- VAgK2Se4 (Fddd, no. 70), spin-restricted: r2SCAN+rVV10 volume 28.0 Å³ per atom; vs observed: VAgK2Se4 (Fddd): volume = 28.67 Å³/atom (diffraction)
- FeNa2Se2 (Ibam, no. 72): r2SCAN+rVV10 volume 22.6 Å³ per atom
- AuEr3 (P4_2/n, no. 86): r2SCAN volume 26.8 Å³ per atom
- GaPd3Ca2 (R-3m, no. 166): r2SCAN volume 18.7 Å³ per atom
- In2Te2Se (Imm2): r2SCAN+rVV10 volume 33.8 Å³ per atom
- ZnPt2La2 (Immm, no. 71): r2SCAN volume 22.8 Å³ per atom
- Nb4Cu3NaO12 (Im-3, no. 204): r2SCAN volume 11.0 Å³ per atom
- Bi3Hf5N (P6_3/mcm, no. 193): r2SCAN volume 20.3 Å³ per atom
- K2NiSiSe4 (P1): r2SCAN+rVV10 volume 26.5 Å³ per atom
- Ta2Se (P4/nmm, no. 129): r2SCAN+rVV10 volume 18.9 Å³ per atom; vs observed: volume = 18.67 Å³/atom (diffraction)
- cubic Mg2Ge: r2SCAN volume 21.4 Å³ per atom
- Rb2MnCl4 (I4/mmm): r2SCAN+U+rVV10 volume 28.8 Å³ per atom; vs observed: volume = 29.40 Å³/atom (diffraction)
- PbLi2K2O4 (C2/m, no. 12): r2SCAN volume 13.5 Å³ per atom
- Bi3Mn4Sb (P-6m2, no. 187): r2SCAN volume 23.7 Å³ per atom
- Al3VO12H12 (R-3, no. 148): r2SCAN+rVV10 volume 7.0 Å³ per atom
- Co4KS4 (I4/mmm, no. 139): r2SCAN volume 18.6 Å³ per atom
- TaOI2 (C2/m, no. 12): PBE volume 31.4 Å³ per atom; vs observed: volume = 26.61 Å³/atom (293 K, diffraction)
- HgTaOF4 (C2): r2SCAN+rVV10 volume 14.3 Å³ per atom
- FeLi5N2 (Immm, no. 71): r2SCAN volume 11.0 Å³ per atom
- SnLa2I2 (P-3m1, no. 164): r2SCAN volume 42.1 Å³ per atom
- CaMgTe2 (P-421m): r2SCAN volume 32.2 Å³ per atom
- PtPdI4 (P2_1, no. 4): HSE06+D3 volume 30.5 Å³ per atom
- NiK2I6 (Fm-3m, no. 225): r2SCAN+rVV10 volume 35.7 Å³ per atom
- FeAgCl6 (P2_1/m, no. 11): r2SCAN+U+rVV10 volume 22.9 Å³ per atom
- AuAgK2S2 (C2/c, no. 15): PBEsol volume 27.3 Å³ per atom
- CoNi6LiO8 (Fm-3m, no. 225): r2SCAN+U volume 8.9 Å³ per atom
- CrFeCsF6 (Imma, no. 74): r2SCAN+U volume 15.8 Å³ per atom
- Ti2PS (P6_3/mmc, no. 194): PBE volume 15.3 Å³ per atom
- Ba4Cd5Bi8 (C2/m), no spin: r2SCAN volume 33.6 Å³ per atom
- Fe2CuO4 (P4_122, no. 91): r2SCAN volume 10.4 Å³ per atom
- CuGdBaTe3 (Cmcm, no. 63): r2SCAN volume 31.9 Å³ per atom
- Ca2Mn2SbAs3 (Imm2): r2SCAN+rVV10 volume 22.0 Å³ per atom